Simulation summary

DFT-HSE06 run on cubic TaFeSr2O6 (Fm-3m) (remark: not the ground state) finished: lattice parameter a = 7.946 Å, density = 6.727 g/cc, average nearest-neighbour interatomic distance = 2.142 Å
DFT (LDA) run on alpha-copper gallium oxide, uniaxial strain ∥ [0001]: +0.8% finished: lowest Γ-point phonon frequency excluding acoustic modes (imaginary reported as negative) = 135.4 cm^-1, orientationally averaged electronic relative permittivity εr,∞ = 6.017, long-wavelength index of refraction (isotropic average) = 2.453, optical anisotropy Δn (ne − no) = -0.305
SCAN+rVV10 run on orthorhombic PtRhMoTa (Pmmm) finished: electronic density of states near the Fermi level (within about 0.2 eV) = 0.416 states/eV per atom, mean Fermi speed = 6.931 10⁵ m/s
DFT-HSE06 run on cubic Ni4CdSc (F-43m) (remark: without LO-TO splitting) finished: highest Γ-point phonon frequency = 341 cm^-1
optB88-vdW run on rhombohedral GaCd2Ag (R3m) (remark: doubtful: it includes the strain energy of another functional's geometry) finished: E_form = 0.0 eV atom⁻¹
PET-OMat-S (machine-learned potential) run on vacancy-ordered double perovskite caesium hexachloroplatinate, 1 GPa finished: cell volume per atom = 30 Å³ per atom; vs expt.: Cs2PtCl6 (Fm-3m) at ambient pressure: volume 29.41 Å³/atom (diffraction)
DFT-PBEsol run on Ag8SF6 (R-3), +0.5% biaxial strain in the (10-10) plane finished: cell volume per atom = 16 Å³ per atom
PET-MAD-S 1.6 (machine-learned potential) run on cubic ordered Na0.5K0.5In0.5Ga0.5F3 (F-43m) finished: Debye temperature from elastic constants = 317.4 K
PET-MAD-S 1.6 (machine-learned potential) run on FrTlIBr (P2/m) (remark: doubtful: it relaxed to a cell whose proportions differ from the given one's by over 8%) finished: transverse acoustic velocity vT in polycrystalline form = 0.882 km s⁻¹, Debye temperature from elastic constants = 81.25 K
DFT-PBEsol run on rhombohedral LaSrPS (R3m) finished: E_form = -1.8 eV atom⁻¹
BLYP run on tetragonal AuPdZr4 (P4/mmm) finished: electronic density of states near the Fermi level (within about 0.2 eV) = 0.555 states/eV per atom
DFT-HSE06 run on Hf2PbC (P63/mmc), -0.75% biaxial strain in the (0001) plane finished: theoretical band gap = 0.0 eV
sX-LDA run on tetragonal Zn2La2PSbO2 (P4mm), +3% uniaxial deformation along [100], cell otherwise fixed finished: theoretical band gap = 0.4 eV
DFT (LDA) run on cubic Ga2PtLi (Fm-3m) finished: cell volume per atom = 14 Å³ per atom; vs expt.: volume 13.87 Å³/atom (diffraction)
PET-OMat-S (machine-learned potential) run on tetragonal ZnLiKTe2 (I-4m2) (remark: without LO-TO splitting) finished: highest Γ-point phonon frequency = 322 cm^-1
SevenNet-l3i5+D3(BJ) (machine-learned potential) run on triclinic NbS2F2 (P-1), 1 GPa finished: cell volume per atom = 16 Å³ per atom